1. Mo₁₆RuMg₇O₅₆ [P1, #1]: HSE06 hybrid DFT calculated band gap with spin-orbit coupling 1.29 eV, density 3.50 g/cm³, energy above competing phases 53 meV/atom
2. SnHoGe [Cmcm, #63]: r2SCAN meta-GGA formation energy -0.67 eV per atom
3. CaZr2O5 [Cmcm]: r2SCAN meta-GGA (remark: without LO-TO splitting) highest zone-center phonon 719 cm⁻¹
4. Rh₃ReW₂ [P2/m, #10]: r2SCAN meta-GGA magnetic moment 0.00 μB per atom
5. RhZrGe [F-43m, #216]: r2SCAN meta-GGA bulk modulus 150 GPa
6. Au₂Ti₂C(0001) surface [P-3m1, #164], slab: large: BEEF-vdW, on RPBE's structures adsorption energy of F by BEEF-vdW 0.23 eV
7. TiSiSe [P4/nmm, #129]: r2SCAN meta-GGA formation energy -0.94 eV per atom
8. Ti₇Ba₃₂SiN₃₂(100) surface [P1, #1]: r2SCAN meta-GGA (remark: may be polar) surface energy 0.61 J/m²
9. BeNiF6 [P21/c], (010) surface: r²SCAN+rVV10 semilocal electron affinity 8.20 eV, semilocal ionisation energy 9.62 eV
10. PdGeSb [P2₁/c, #14]: r2SCAN meta-GGA bulk modulus 101 GPa
11. Ag2Mg3Cd2I12 [P2/m], (001) surface: r2SCAN meta-GGA surface energy 0.02 J/m²
12. GaZn₂PN₄ [I-4, #82]: r²SCAN+rVV10 formation energy -0.65 eV per atom
13. In₂MgK₂Cs₂As₄ [Pccm, #49]: r²SCAN+rVV10 calculated band gap 1.18 eV
14. Ho2OCl3 [C2/m]: HSE06 with spin-orbit coupling where it matters, at 300 K (remark: without spin-orbit coupling) density-of-states mass of the electrons in HSE06 2.82 mₑ
15. W₆ZnO₁₂ [R-3, #148]: r2SCAN meta-GGA density 9.92 g/cm³, cohesive energy 6.32 eV/atom
16. Pd₂Mg₂₁Ca₁₁Li₂O₃₆ [Cm, #8]: PBE0 volume 10.7 Å³ per atom
17. Ta₄Zr₂C₅ [C2/m, #12]: r2SCAN meta-GGA density 11.52 g/cm³, energy above competing phases -9 meV/atom, cohesive energy 8.24 eV/atom, states at Fermi level 0.19 per eV per atom
18. ThCr2Si2-type Pd₂BaAs₂(105) surface [I4/mmm, #139]: r2SCAN meta-GGA work function 3.04 eV
19. CoNi₃Te₈(001) surface [Pmma, #51]: the study of adsorption in HSE06 (starting from r²SCAN's structures) (remark: on one of two sides that nearly tie) adsorption energy of Cl by HSE06 0.15 eV
20. Na₂CuS₂O₈ [P-1, #2]: r²SCAN+U+rVV10 formation energy -1.72 eV per atom
21. TcTa₃ThY₁₁O₂₈ [P2, #3]: r2SCAN meta-GGA volume 13.3 Å³ per atom
22. Sc2Os3Al [P63/mmc]: r2SCAN meta-GGA mean energy of a set of vacancies 2.10 eV
23. LaB₃N [I4/mmm, #139]: r2SCAN meta-GGA density 5.15 g/cm³, energy above competing phases 81 meV/atom, cohesive energy 6.39 eV/atom, states at Fermi level 0.10 per eV per atom
24. GaPt [Pnma, #62]: r2SCAN meta-GGA formation energy -0.71 eV per atom; vs expt.: GaPt (P213): formation enthalpy -115 kJ/mol (give or take 0.024, by direct synthesis calorimetry)
25. ordered ReSe₁.₅S₀.₅ [P-1, #2]: r²SCAN+rVV10 calculated band gap 1.29 eV
26. MnFeVSb2(PO4)6 [P1]: r²SCAN+U (remark: the magnetic order is undecided) magnetic moment 0.29 μB per atom
27. NaMoO3 [Im-3], (110) surface: r2SCAN meta-GGA surface energy 1.20 J/m²
28. HfMgLaSrO₅F [P2₁, #4]: HSE06 hybrid DFT volume 13.3 Å³ per atom
29. CoZr2GeTe2 [P-4m2]: r2SCAN meta-GGA density 6.87 g/cm³, energy above competing phases 240 meV/atom, cohesive energy 4.71 eV/atom, states at Fermi level 0.19 per eV per atom
30. AlRe₄WTa₂(101) surface [I4/mmm, #139]: r2SCAN meta-GGA surface energy 3.46 J/m²
31. CuZr8N8S5 [R3m], (0001) surface: r2SCAN meta-GGA adsorption energy of H by r2SCAN -1.28 eV
32. AlNi₂Si(0001) surface [P6₃/mmc, #194], spin polarisation off: r2SCAN meta-GGA surface energy 1.83 J/m²